| Formula | Symmetry | System | Theory | Remark | Calculated energy band gap [eV] | experimental value |
|---|---|---|---|---|---|---|
| ordered Ge0.125Si0.875 | R3, #146 | -1.5% biaxial strain in the (0001) plane | GGA-PBE | - | 0.00 | - |
| ordered GaP0.5As0.5 | P3m1, #156 | - | DFT-LDA | - | 0.76 | GaP0.5As0.5 (alloy, F-43m): band gap = 2.05 eV |
| TiSnSi2O8 | P3, #143 | at 4 GPa | LAK | - | 4.21 | - |
| ordered Ge0.5Si2.5N4 | Pm, #6 | -1% biaxial strain in the (001) plane | HSE06@PBE | - | 5.72 | - |
| Fe6Al2C | P4/mmm | - | GGA-PBEsol | - | 0.00 | - |
| ordered Sc0.5In0.5N | R-3m, #166 | - | HSE06 hybrid DFT | - | 3.13 | - |
| MoSeTe | - | two-dimensional crystal | LAK | - | 1.29 | - |
| rocksalt rubidium iodide | - | at 1 GPa | TPSS | - | 4.39 | RbI (rocksalt, Fm-3m) at ambient pressure: band gap = 6.1 eV |
| Na3V6N11 (sodium vanadium nitride) | P4bm, #100 | +2.4% biaxial strain in the (100) plane | r2SCAN0 | - | 2.41 | - |
| ZrSeTe | - | two-dimensional crystal | r2SCAN+D3(BJ)-ATM | doubtful: the gap is so narrow that the bands may be crossed or inverted | 0.14 | - |
| InBiPBr | - | two-dimensional crystal | revPBE | - | 0.00 | - |
| NbMo2CrN4 (niobium molybdenum chromium nitride) | P-6m2, #187 | - | r2SCAN meta-GGA | - | 0.00 | - |
| chalcopyrite beryllium silicon nitride | - | - | r2SCAN meta-GGA | - | 4.21 | - |
| stephanite (Ag5SbS4) | - | - | HSE06@PBE | - | 1.29 | band gap = 1.62 eV (stephanite, powder, diffuse reflectance spectroscopy) |
| HfSiO4 (hafnium silicate) | P-3m1, #164 | - | GGA-PBE | - | 3.89 | HfSiO4 (amorphous): band gap = 6.0 eV |
| α-gallium fluoride | - | - | HSE06@PBE | - | 7.41 | band gap = 9.8 eV |